Calculated properties

HSE06 hybrid DFT gives Cd₃S₂Te₂Zn in P3m1 (external pressure of 4.5 GPa) a ΔV/V_0 of -7.389 %.

HSE06 hybrid DFT predicts that zinc-blende SiGe in F-43m (+0.5% uniaxial strain along [110]) has a calculated direct band gap of 2.551 eV.

rVV10 predicts that HTeTl in P1̄ has a formation enthalpy of 0.02 eV atom⁻¹.

OFR2 predicts that BaRaS₆Sr₄ in C2/m (remark: doubtful: it includes the strain energy of another functional's geometry) has a formation energy referenced to the P3̄m1 phases of RaSr₂S₃ and BaSr₂S₃ of 1.368 meV atom⁻¹.

PBEsol+SOC gives Al₂FeRh₃ in P4/mmm an average DOS within approximately ±0.4 eV of the Fermi level of 0.525 states/eV per atom, a highest spin magnetic moment among all atomic sites of 3.148 Bohr magnetons and a maximum absolute site-resolved orbital moment m_orb of 0.050 Bohr magnetons.

HSEsol+SOC gives BaCaMg in P4/nmm an average DOS within approximately ±0.2 eV of the Fermi level of 0.872 states/eV per atom.

evGW0@r2SCAN predicts that tetradymite (Bi₂STe₂) has a calculated energy gap of 0.74 eV. In experiments on it, the band gap is 0.22 eV (polycrystal, from the Seebeck coefficient against temperature).

PET-OMat-S (machine-learned potential) predicts that L12 Ni₃Ti has a mean atomic volume of 11.7 Å³/atom. In the lab, Ni3Ti (P63/mmc) shows a volume of 11.67 Å³/atom (diffraction).

PET-MAD-S 1.6 (machine-learned potential) predicts that Al₈AuPt₃ in Pm3̄m has a formation enthalpy of -0.84 eV atom⁻¹.

PET-OMAD-S (machine-learned potential) predicts that CaSiZn in Imma has a mean atomic volume of 18.1 Å³/atom.

HISS predicts that CrB-type scandium monosilicide (uniaxial [010] strain of -3%) has a lowest zone-center optical phonon frequency (negative if imaginary) of 207.1 cm-1.

HSE06 hybrid DFT gives La6IrO12 in R-3 (+1.6% uniaxial strain along [0001]) an a of 10.23 Å, a lattice parameter c of 10.06 Å, a calculated density of 6.648 g/cc, an average nearest-neighbor distance of 2.185 Å, a smallest first-neighbour distance of lanthanum of 2.325 Å and a d_max from La to its first coordination shell of 2.747 Å.

GGA-PBEsol gives SrAlInSnO6 in R3 (+2% biaxial strain in the (11-20) plane, other dimensions held) a low-frequency dielectric constant of 10.4.

GGA-PBEsol predicts that Gd2MnCo2 in Immm (remark: not the ground state; without LO-TO splitting) has a highest phonon wavenumber at q = 0 (without LO–TO splitting) of 235 cm-1.

r2SCAN+SOC gives Rh₂TaW₃ in Fmm2 an average DOS within approximately ±0.2 eV of the Fermi level of 0.837 states/eV per atom.

AM05 gives MgGa2Se4 in P-42m a calculated direct band gap of 1.292 eV. In the lab, MgGa2Se4 (defect chalcopyrite-like, tetragonal, I-4) shows a band gap of 2.96 eV (powder, 300 K, UV-Vis-NIR diffuse reflectance).

r2SCAN meta-GGA gives RaSe2 in C2/c a Se-site bond distance averaged over the first neighbor shell of 2.415 Å.

revTPSS gives AlB2P2Sb in P3m1 a formation enthalpy of 0.04 eV atom⁻¹.

HSE12s predicts that Ni2CuAl3 in P-3m1 has a calculated energy gap of 0.00 eV.

r2SCAN+rVV10 predicts that magnesium boronitride in P6₃/mmc (-1.5% (0001) biaxial strain) has a mean atomic volume of 12.0 Å³/atom. In experiments on unstrained Mg3BN3 (P63/mmc), the volume is 12.46 Å³/atom (diffraction).

MACE-MPA-0 (machine-learned potential) predicts that CoGePd₅Si₂ in Amm2 has a G_Hill of 48.90 GPa, an isotropic Young's modulus in the Voigt–Reuss–Hill (VRH) scheme of 133.7 GPa, a ν (Hill average) of 0.367, a polycrystalline P-wave velocity of 4.996 km s⁻¹, a shear sound speed (polycrystalline) of 2.287 km s⁻¹ and an elastic-constant Debye temperature T_D of 316.9 K.

CHGNet 0.3.0 (machine-learned potential) gives L12 Pd₃Ti in Pm3̄m (uniaxial [111] strain of +3%) a lowest zone-center optical phonon frequency (negative if imaginary) of 42.20 cm-1.

DFT-LDA predicts that ZnSnSeO6 in P312 has an average electron effective mass of 0.23 mₑ.

HSE06 hybrid DFT predicts that Al₄CdRhY₂ in Amm2 has a calculated energy gap of 0.00 eV.

HSE06 hybrid DFT predicts that GeSbScTe₄ in R3m (+1.5% (0001) biaxial strain) has a calculated energy gap of 0.35 eV.

HSE06+D3(BJ) gives Si₄Ta₃Te₄Zr in I4mm a formation enthalpy of -0.64 eV atom⁻¹.

GGA-PBEsol predicts that AlLaPt₂Ti in I4̄m2 (using the SrTiPt₂Al cell parameters) has a ρλ figure of merit for c-axis transport of 44.74 10⁻¹⁶ Ω m².

PET-MAD-S 1.6 (machine-learned potential) predicts that Br₆InNa₂Sc in R3 has a lowest zone-center optical phonon frequency (negative if imaginary) of 38.57 cm-1.

EAM (force field) predicts that PdZr in P4/nmm (remark: doubtful: it relaxed to a cell whose proportions differ from the given one's by over 8%; without LO-TO splitting) has a highest phonon wavenumber at q = 0 (without LO–TO splitting) of 193 cm-1.

r2SCAN meta-GGA predicts that dimolybdenum nitride in R3̄m (external pressure of 8 GPa) has a ΔV/V_0 of -2.308 %.

HSE12 predicts that CdMgSe₂Te₄Zn₄ in C222 has a calculated energy gap of 2.33 eV.

GW (G₀W₀@r2SCAN) predicts that BaNb2O6 in C2/m has a calculated energy gap of 5.52 eV. In the lab, BaNb2O6 (C2221) shows a band gap of 3.77 eV (powder, diffuse reflectance).